According to GGA-PBEsol, SrAl$_2$S$_2$Se$_2$ (No. 66) has a bulk modulus B of 38 GPa.
At the r²SCAN level, ScZr$_2$Zn$_3$ (No. 123) shows a calculated E$_{gap}$ of 0.00 eV.
At the HSE06+D3(BJ) level, In substituting for Sn in Hf2ZrSnSe8 (P3m1) (1 in 4) (remark: doubtful) shows a total spin moment per cell of 1 μ_B.
According to r2SCAN+D3(BJ)-ATM, Al$_\text{Cd}$ (site 2 of 3) in Cd$_3$PCl$_3$ (No. 6) (on 1 of 12 sublattice sites) has a calculated widest DOS gap near the Fermi level E$_F$ of 1.688 eV and a calculated ε(lowest unoccupied) − ε(highest occupied) of 0.000 eV. In the lab, undoped Cd3PCl3 (phase not stated) shows an optical gap of 2.7 eV (UV-visible absorption).
At the HSE level, neutral Vac$_\text{Au}$ (site 3 of 3) in Au$_8$Al (No. 12) (27-atom simulation cell) shows a D(E) averaged from about 0.4 eV below to about 0.4 eV above E$_F$ of 0.261 states/eV per atom.
According to r2SCAN+SOC, the (001) surface plane of UTcC$_2$ (No. 62) (11.0-Å-thick slab) (remark: doubtful: it includes the strain energy of another functional's geometry) has a surface energy per unit area of 2.76 J m-2.
According to GGA-PBEsol, the (10-10) surface plane of Sc$_4$RhPd$_2$Au (No. 166) (6.7-Å-thick slab) has a surface energy per unit area of 1.54 J m-2.
According to HISS, Ba$_3$IrO$_7$ (No. 127) has a max. atomic spin moment m$_s$ of 0.973 μ_B.
According to r²SCAN, the (100) surface plane of BaCoRhGe$_2$ (No. 119) (6.1-Å-thick slab) has a ⟨d$_{NN}$⟩ of 2.519 Å, an extent of the slab's atomic coordinates along the surface normal of 4.809 Å and a shortest interatomic distance of 2.230 Å.
At the r²SCAN level, neutral Ga$_\text{Cu}$ in TaCuGaAl (No. 47) (32-atom cell, chemical potentials of the pure elements) shows a defect formation enthalpy ΔH$_f$ of 0.33 eV.
According to r²SCAN, the (100) surface plane of NbWMo$_2$ (No. 71) (9.5-Å-thick slab) has a ⟨d$_{NN}$⟩ of 2.621 Å, an extent of the slab's atomic coordinates along the surface normal of 8.127 Å and a shortest interatomic distance of 2.454 Å.
At the r²SCAN level, the (001) surface plane of Na$_2$ThAg$_2$Se$_4$ (No. 12) (13.9-Å-thick slab) shows a surface energy per unit area of 0.20 J m-2.
According to r²SCAN, neutral Cu$_\text{i}$ in AgIn$_5$S$_4$Se$_4$ (No. 111) (28-atom simulation cell) has a maximum change in position of a host atom of 3.919 Å.
According to r2SCAN+rVV10, the (001) surface plane of Zr$_4$N$_5$ (No. 12) (20.4-Å-thick slab) has a calculated E$_{gap}$ of 0.00 eV.
According to PBE0-1/3, H$_\text{O}$ (site 3 of 4) in lanarkite-type dilead molybdate (on 1 of 20 sublattice sites) (remark: doubtful: differences from other cells or methods may come from unequal k-meshes, smearings or other settings) has a max. atomic spin moment m$_s$ of 0.440 μ_B.
At the HSE level, alpha-nickel molybdate shows a calculated widest DOS gap near the Fermi level E$_F$ of 4.179 eV, a calculated ε(lowest unoccupied) − ε(highest occupied) of 4.179 eV and a max. atomic spin moment m$_s$ of 1.728 μ_B. Experiment gives it a band gap of 2.2 eV and an ordered moment of 1.62 μB (for Ni, 1.5 K, neutron powder diffraction).
According to HSE, Mn$_\text{Rh}$ (site 1 of 2) in IrRh$_3$ (No. 139) (on 1 of 24 sublattice sites) (remark: doubtful: it includes the strain energy of another functional's geometry) has a ΔE$_{sub}$ of -0.99 eV.
According to r²SCAN, ScNi3Ga2 (P63/mmc) has a cell volume per atom of 13.4 Å³ per atom.
At the PBEsol0 level, neutral Li$_\text{Y}$ in tetragonal yttrium lithium fluoride (24-atom simulation cell) shows a total spin moment per cell of 2 μ_B and a max. atomic spin moment m$_s$ of 0.545 μ_B.
According to HSE, a neutral Y interstitial in Y3O (P6322) (24-atom cell, Y-rich) (remark: doubtful: it includes the strain energy of another functional's geometry) has a defect formation enthalpy ΔH$_f$ of 2.47 eV.
At the GGA-PBEsol level, neutral Vac$_\text{Ag}$ (6-fold site) in Ti$_3$Ag$_3$S$_8$ (No. 166) (28-atom cell, chemical potentials of the pure elements) shows a defect formation enthalpy ΔH$_f$ of 0.59 eV.
According to r2SCAN+rVV10, a neutral O vacancy (site 3 of 3) in Ba2LaNbO6 (P21/c) (40-atom cell) (remark: doubtful: the moment doesn't fit the electron count, so bands are partly filled on this k-mesh) has a total spin moment per cell of 1.021 μ_B and a max. atomic spin moment m$_s$ of 0.111 μ_B.
At the r²SCAN level, NbCrMo$_4$ (No. 10) shows a bulk modulus B of 249 GPa.
At the DFT-LDA level, Bi$_\text{Se}$ (site 1 of 3) in a sheet of Hf$_2$PtS$_3$Se$_3$ (on 1 of 9 sublattice sites) (remark: doubtful: it includes the strain energy of another functional's geometry) shows a ΔE$_{sub}$ of 1.75 eV.